Computed values

At the DFT-HSE06 level, CsCuO [Cmcm] shows a calculated VBM–CBM gap of 2.33 eV.

At the GW (G0W0@PBE) level, wurtzite indium phosphide shows a calculated VBM–CBM gap of 1.35 eV. In the lab, InP (P63mc) shows a band gap of 1.42 eV (nanostructure, 300 K, photoluminescence).

At the r2SCAN+rVV10 level, NiMn [Amm2] shows a calculated VBM–CBM gap of 0.00 eV. Experiment gives NiMn (L1_0, P4/mmm) a band gap of 0 eV (a metal, no gap).

According to HSE06@PBE, Ta3SbO10 [Pmm2] has a calculated VBM–CBM gap of 3.21 eV.

According to PW91, CoAgGe2 [Pmn21] (at 4.5 GPa) has a calculated VBM–CBM gap of 0.00 eV.

At the RPBE level, LaMnFeGe2 [I-4m2] (ε = +4.5% along [110], all other strain components zero) shows a calculated VBM–CBM gap of 0.00 eV.

At the LAK level, PbGe7 [P3m1] shows a calculated VBM–CBM gap of 0.00 eV.

At the PBE+D3 level, CuGaCl4 [P2/m] shows a calculated VBM–CBM gap of 0.57 eV.

According to DFT-PBEsol, Au2PbP2 [Cmcm] (-0.75% biaxial strain in the (001) plane) has a calculated VBM–CBM gap of 0.00 eV.

At the DFT-PBEsol level, AgHg2N [P4/mmm] shows a calculated VBM–CBM gap of 0.00 eV.

According to PBE+D3(BJ), InVSe4 [Pmn21] (ε_biax = -1.6% in the (001) plane) has a calculated VBM–CBM gap of 0.00 eV.

According to GW (G0W0@PBE), Mo4Se3Te5 [Pm] has a calculated VBM–CBM gap of 0.91 eV.

According to PBE0@PBE, sodium germanide [I41/acd] has a calculated VBM–CBM gap of 1.60 eV.

According to revTPSS, Sn4Ge3Si3 [Imm2] has a calculated VBM–CBM gap of 0.00 eV.

At the DFT-PBE level, beta-Sn3N4 [P63/m] shows a calculated VBM–CBM gap of 0.17 eV. As measured, Sn3N4 (γ, spinel, Fd-3m) has a band gap of 1.55 eV.

According to DFT-PBEsol, K2TaSbO6 [P4/mmm] (+3% uniaxial strain along [110], other dimensions held) has a calculated VBM–CBM gap of 0.26 eV.

At the DFT-PBEsol level, chromium monocarbide [P-6m2] (in the WC lattice) shows a calculated VBM–CBM gap of 0.00 eV.

At the HSE06@PBE level, Ba2BiTaO6 [R-3] shows a calculated VBM–CBM gap of 3.69 eV. Experimentally, Ba2BiTaO6 (R-3) has a band gap of 3.2 eV (film, 40 nm, optical absorption).

According to PW91, AgSbSeTe [P3m1] (ε_biax = -2% in the (0001) plane) has a calculated VBM–CBM gap of 0.16 eV.

According to HSE03, Pb3SnO4 [I4mm] has a calculated VBM–CBM gap of 1.32 eV.

According to DFT-PBE, L12 Fe3Ga [Pm-3m] (-1.6% uniaxial strain along [001]) has a calculated VBM–CBM gap of 0.00 eV.

At the HSE06+D3(BJ)-ATM level, Y2ScGaN4 [R-3m] shows a calculated VBM–CBM gap of 1.61 eV.

According to HSE03, LuInSi2O7 [C2] has a calculated VBM–CBM gap of 5.15 eV.

At the PBE0@PBE level, Mg3CTe [Pm-3m] shows a calculated VBM–CBM gap of 2.08 eV.